Simulation summary

crystal; symmetry; system; method; result; expt.
tetragonal AgHg2TlTe4; I-42m, tetragonal; -; PET-OMat-S+D3(BJ) (machine-learned potential); "lowest Γ-point phonon frequency excluding acoustic modes (imaginary reported as negative) 19.74 cm^-1; mean phonon thermal conductivity κph at a temperature of 300 K 0.809 W/(m K); κph(300 K) perpendicular to the c axis 0.831 W/(m K); κph ∥ c at 300 K 0.764 W/(m K); mean phonon thermal conductivity κph at 300 K, excluding phonon-isotope scattering 0.810 W/(m K)"; -
rhombohedral Zn4Se3Te; R3m, rhombohedral; -; LDA; bulk modulus K 66 GPa; -
hexagonal Zr6Si2Al; P-62m, hexagonal; -; r²SCAN; "density 5.721 g/cc; ⟨dNN⟩ 2.818 Å; cell length a 7.448 Å; c-axis lattice parameter 3.809 Å; mean distance between the silicon site and the 9 closest atoms 2.894 Å"; -
CsMgAuS2; Cmme; -; MACE-MPA-0 (machine-learned potential); heat of formation -1.1 eV atom⁻¹; -
tetragonal FrTl2TaO4; I-42m, tetragonal; -; LDA; average electron effective mass 0.41 m0; -
orthorhombic RbKInF5; Pmmm, orthorhombic; -; r²SCAN; "lowest Γ-point phonon frequency excluding acoustic modes (imaginary reported as negative) -38.95 cm^-1; average high-frequency dielectric constant 1.898; polarization-averaged long-wavelength refractive index 1.378"; -
tetragonal strontium carbide; -; (100) biaxial strain, ε = +0.5%; LDA; "elastic strain energy 0.276 meV atom⁻¹; average in-plane stress (tensile positive) 0.775 GPa"; -
fergusonite lanthanum niobate; C2/c, monoclinic; (001) biaxial strain, ε = -2.4%; r²SCAN; "cell length a 7.236 Å; unit-cell parameter b 11.29 Å; c-axis lattice parameter 5.186 Å; density 6.001 g/cc; ⟨dNN⟩ 1.975 Å; minimum first-shell coordination distance d_min of Nb 1.851 Å"; "LaNbO4 (monoclinic fergusonite, C2/c): a = 5.558, b = 11.529, c = 5.201 Å (300 K, I2/a setting, powder XRD, on the paper's own axes); unstrained LaNbO4 (monoclinic, C2/c): density 5.906 g/cm³ (powder, X-ray density, XRD unit cell)"